First-principles data

We ran r2SCANh on Sb2Se2Te (R-3m) (-1% uniaxial strain along [0001]) and found that its calculated band gap is 0.6 eV. We ran DFT-HSE06 on Y2Pt2Ni (Immm) and found that its calculated band gap is 0.0 eV. When cobalt disilicide (No. 140) (pressure: 4.5 GPa) is calculated with SCAN+rVV10, the atomic volume is 11 Å³ per atom. Experimentally, CoSi2 (Fm-3m) at ambient pressure has a volume of 12.87 Å³/atom (diffraction). When Ag<sub>2</sub>PbBr<sub>4</sub> (No. 12) ((010) plane strained biaxially by +1.5%) is calculated with DFT-HSE06, the wavenumber of the lowest-lying optical phonon at the Brillouin zone centre (negative if imaginary) is 21.24 1/cm. When LiScNiGe (No. 216) (in the LiScNiSi lattice) is calculated with WC, the magnetic moment is 0.0 μB/atom. When Mg<sub>3</sub>Hf<sub>4</sub>Zr<sub>2</sub> (No. 2) (pressure: 4 GPa) is calculated with AM05, the near-Fermi-level density of states (DOS, window half-width ≈ 0.2 eV) is 0.600 states/eV per atom. We ran DFT-r2SCAN on HfZr<sub>5</sub>C<sub>3</sub>N<sub>3</sub> (No. 156) (in the HfNb<sub>5</sub>C<sub>3</sub>N<sub>3</sub> lattice) and found that its ρ(300 K) is 20 micro-ohm cm. We ran DFT-PBEsol on BaPbMo<sub>2</sub>O<sub>8</sub> (No. 82) and found that its atomic volume is 16 Å³ per atom. When Na2LiRhCl6 (R3) (+0.8% uniaxial strain along [0001]) is calculated with vdW-DF, the elastic strain energy is 0.114 meV/atom and the longitudinal stress in uniaxial tension (+) or compression (−) is 0.176 GPa. We ran WC on Ti<sub>2</sub>WSi<sub>6</sub> (No. 21) and found that its calculated band gap is 0.0 eV. We ran DFT-PBEsol on Cs5F4Cl (C2/m) (+2.25% shear strain between [100] and [010]) and found that its calculated direct gap E<sub>g</sub>,dir is 5.153 eV. When Ba3Sb2O8 (R-3m) (-1.2% biaxial strain in the (0001) plane) is calculated with AK13, the calculated direct gap E<sub>g</sub>,dir is 4.258 eV. We ran DFT-PBEsol on Ta<sub>2</sub>ZrMoP<sub>4</sub> (No. 25) (remark: without LO-TO splitting) and found that its top zone-centre optical mode is 387 1/cm. We ran RPA@r2SCAN on Mg3BeN2O (P4/mmm) and found that its formation energy is -1.5 eV atom⁻¹. We ran DFT-HSE06 on Cs2ThSnS4 (P2/m) and found that its calculated band gap is 1.9 eV. When LaFe<sub>2</sub>Ge<sub>2</sub> (No. 139) is calculated with DFT-HSE06 (remark: without LO-TO splitting), the top zone-centre optical mode is 337 1/cm. We ran DFT (LDA) on In2ZrCl6 (P-3m1) and found that its wavenumber of the lowest-lying optical phonon at the Brillouin zone centre (negative if imaginary) is -39.84 1/cm. We ran DFT-PBEsol on Y<sub>2</sub>AgF<sub>8</sub> (No. 12) (in the La<sub>2</sub>AgF<sub>8</sub> lattice) and found that its wavenumber of the lowest-lying optical phonon at the Brillouin zone centre (negative if imaginary) is 53.76 1/cm. When La<sub>3</sub>Zn<sub>2</sub>Ge (No. 123) is calculated with SCAN, the near-Fermi-level density of states (DOS, window half-width ≈ 0.2 eV) is 0.960 states/eV per atom. We ran MACE-MPA-0 (machine-learned potential) on MnFeB<sub>2</sub> (No. 38) (+4.5% biaxial strain in (001), no Poisson relaxation) and found that its elastic strain energy is 42.33 meV/atom and its ⟨σ<sub>∥</sub>⟩ (tension positive) is 17.46 GPa. When AlTe (P63/mmc) is calculated with DFT (LDA), the atomic volume is 24 Å³ per atom. When Zn3SSe2 (P3m1) is calculated with DFT-PBEsol, the atomic volume is 21 Å³ per atom. When Ti<sub>2</sub>CuSn (No. 123) is calculated with AM05, the near-Fermi-level density of states (DOS, window half-width ≈ 0.2 eV) is 1.044 states/eV per atom and the average v<sub>F</sub> is 2.887 10⁵ m/s. When NiPbF<sub>6</sub> (No. 148) is calculated with DFT (LDA) (remark: doubtful: it includes the strain energy of another functional's geometry), the formation energy is -2.0 eV atom⁻¹. We ran DFT-r2SCAN on Ta<sub>2</sub>Se<sub>3</sub> (No. 11) (+2.4% biaxial strain in (100), no Poisson relaxation) and found that its calculated band gap is 0.0 eV. When Rb<sub>2</sub>CaF<sub>4</sub> (No. 139) is calculated with DFT-PBEsol, the electron effective mass is 0.51 m0. When Ti<sub>2</sub>W (No. 139) ((001) plane strained biaxially by -3%) is calculated with DFT-HSE06 (remark: without LO-TO splitting), the top zone-centre optical mode is 277 1/cm. When magnesium peroxide (No. 71) is calculated with DFT-PBEsol (remark: without LO-TO splitting), the top zone-centre optical mode is 945 1/cm. We ran DFT-PBEsol on MgTl2SiTe4 (I-42m) and found that its C13 is 17.64 GPa, its C33 is 59.32 GPa, its C44 is 13.40 GPa, its Poisson's ratio ν<sub>H</sub> in the Hill approximation is 0.295, its speed of sound (longitudinal, polycrystalline) is 2.551 km s⁻¹ and its speed of sound (shear waves, polycrystal) is 1.376 km s⁻¹. When Mg<sub>4</sub>GaNbO<sub>8</sub> (No. 216) is calculated with PET-MAD-S 1.6 (machine-learned potential), the K<sub>0</sub> is 152 GPa. We ran DFT-HSE06 on Sr<sub>3</sub>CaAu<sub>2</sub>Sb<sub>2</sub> (No. 115) and found that its calculated band gap is 0.7 eV. When SrP<sub>3</sub> (No. 12) is calculated with DFT (LDA) (remark: doubtful: it includes the strain energy of another functional's geometry), the formation energy is -0.7 eV atom⁻¹.